Formula & Space group & System & Method & Remark & Result & measured \\
\hline
Sr$_2$PtSe & R$\bar{3}$m & on the lattice of Ba2PtSe & r2SCAN & - & calculated electronic band gap 1.48 eV & - \\
β′-MoO3 & P21/c & +4.5% shear strain between [010] and [001] & r2SCAN & - & E(ε) − E(0) 4.288 meV atom⁻¹; τ 2.234 GPa & - \\
TiMo2TaSi4 & Pmm2 & +3% uniaxial strain along [010] & PBEsol & without LO-TO splitting & maximum zone-center phonon frequency (no LO-TO splitting) 397 cm^-1 & - \\
MgZnGe2As4 & I-4 & - & HSEsol & - & harmonic mean of the directional hole effective masses 0.161 m_0; Voigt–Reuss–Hill shear modulus 35.72 GPa; isotropic Young's modulus in the Voigt–Reuss–Hill (VRH) scheme 91.26 GPa; highest phonon frequency at q = 0 for the cell used in the calculation 314.1 cm^-1; ΔE$_{mix}$ vs. I$\bar{4}$2d MgGeAs$_2$ and I$\bar{4}$2d ZnGeAs$_2$ 12.11 meV atom⁻¹; ν (Hill average) 0.277 & - \\
L12 ZrPt$_3$ & Pm$\bar{3}$m & +1.5% biaxial strain in the (001) plane & HSE06 & - & frequency of the lowest Γ-point optical mode (negative values denote imaginary frequencies) 103.8 cm^-1 & - \\
PbSn2ZnSeS3 & Cm & - & HSE06 & - & heat of formation -0.54 eV atom⁻¹ & - \\
CrHfAs$_2$ & P$\bar{3}$m1 & - & SevenNet-0 (machine-learned potential) & - & heat of formation -0.60 eV atom⁻¹ & - \\
MgHfF6 & C2/m & - & LDA & - & calculated E$_g$ (direct) 7.295 eV & - \\
CsRbNa$_2$Se$_2$ & P4mm & - & PET-OMat-S+D3(BJ) (machine-learned potential) & without LO-TO splitting & maximum zone-center phonon frequency (no LO-TO splitting) 197 cm^-1 & - \\
Ga$_2$AlP$_2$As & Cm & - & PET-OMAD-S (machine-learned potential) & - & volume per atom 21.0 Å³/atom & - \\
Al$_2$PSb & R3m & -3% biaxial strain in the (10-10) plane & MS1 & - & volume per atom 24.0 Å³/atom & - \\
GaAl$_3$N$_4$ & Amm2 & +2% uniaxial strain along [100] & HSE06 & - & calculated E$_g$ (direct) 4.474 eV & Al0.75Ga0.25N (alloy, wurtzite, P63mc): band gap = 5.25 eV (film, 300 K, deep-UV photoluminescence) \\
Mn$_2$Co$_3$Al & Cmmm & +1.5% biaxial strain in the (100) plane & MACE-MPA-0 (machine-learned potential) & - & frequency of the lowest Γ-point optical mode (negative values denote imaginary frequencies) 131.6 cm^-1 & - \\
Cu$_2$Zn$_3$ & R$\bar{3}$m & - & vdW-DF-C09 & - & volume per atom 12.4 Å³/atom & - \\
Ag2Cu3 & C2/m & - & HSE06 & - & volume per atom 14.5 Å³/atom & - \\
NbPt$_2$ & Fd$\bar{3}$m & - & HSE12 & - & frequency of the lowest Γ-point optical mode (negative values denote imaginary frequencies) -68.90 cm^-1 & - \\
Zn$_2$NiCu & P4/mmm & - & PBEsol & - & heat of formation -0.18 eV atom⁻¹ & - \\
MgTa2O6 & P42/mnm & +1.6% uniaxial strain along [110] & HSE06+BSE & - & n at 589 nm including e–h interaction 2.319 & unstrained MgTa2O6 (P42/mnm): refractive index = 2.18 (along c, direct focusing in a polarizing microscope) \\
Al$_2$NP & P3m1 & at 1.5 GPa & r2SCAN & - & volume per atom 14.8 Å³/atom & - \\
Na2CaHfTe4 & P2/m & at 6 GPa & HSE06 & - & maximum distance from Hf to its first-shell neighbors 2.887 Å; volumetric change -13.35 % & - \\
ScInS$_2$ & R$\bar{3}$m & -0.5% biaxial strain in the (0001) plane & SCAN0 & - & calculated electronic band gap 1.70 eV & - \\
Sn$_2$Si$_7$C & R3m & -0.75% biaxial strain in the (0001) plane & r2SCAN & - & volume per atom 20.4 Å³/atom & - \\
Pd3AgAuSn & Pm & - & AM05 & - & DOS near E$_F$ (about ±0.4 eV) 0.316 states/eV per atom & - \\
AuNO$_3$ & R3c & on the lattice of AgNO3 & HSE06 & doubtful: a control may not isolate what it is meant to, or may not be quite as described & calculated E$_g$ (direct) 2.151 eV & - \\